When InAl2P2As (No. 156) (+4.5% biaxial strain in the (10-10) plane, other dimensions held) is calculated with B1WC, the computed smallest direct gap is 1.186 eV. When Mg3ZnSeTe3 (No. 160) is calculated with HSE06, the computed smallest direct gap is 2.390 eV. We ran HSE06 on CuHg2InSe4 (No. 82) (-0.5% biaxial strain in the (001) plane) and found that its computed smallest direct gap is 0.290 eV, its energy relative to the unstrained cell is 0.282 meV/atom and its mean in-plane stress, positive in tension is -0.310 GPa. When KBa2O6At (No. 148) is calculated with HSE06, the computed smallest direct gap is 3.625 eV, the hole mass (harmonic mean over directions) is 2.073 m_e, the elastic constant C11 is 93.77 GPa, the elastic constant C12 is 44.69 GPa, the elastic constant C13 is 33.18 GPa and the elastic constant C33 is 97.93 GPa. When Ba3Hf2SnO9 (No. 164) is calculated with LDA+U, the computed smallest direct gap is 4.427 eV. When SrAg2Te2 (P-3m1) is calculated with SCAN, the computed smallest direct gap is 1.183 eV. When FrK2F3 (No. 164) is calculated with SG4, the computed smallest direct gap is 5.340 eV. In experiments on unstrained In2O3 (cubic bixbyite, Ia-3), the optical gap is 3.75 eV. We ran optB88-vdW on Rh2O3(II)-type indium oxide (+1.5% uniaxial strain along [010]) and found that its computed smallest direct gap is 0.964 eV. We ran HSE06+D3(BJ) on LiHgI3 (C2/m) and found that its computed smallest direct gap is 2.604 eV. When Sn5SSe3Te (No. 160) (on the lattice of Pb5SSe3Te) is calculated with r2SCAN, the computed smallest direct gap is 0.403 eV. When ZnS0.2Se0.8 (P63mc) is measured, the band gap is 2.84 eV (nanostructure, UV-vis absorption edge). When Zn5SSe4 (No. 160) (-1.2% biaxial strain in the (11-20) plane) is calculated with r2SCAN, the computed smallest direct gap is 1.914 eV. We ran HSE06 on BeLi2Br4 (No. 121) and found that its computed smallest direct gap is 6.351 eV.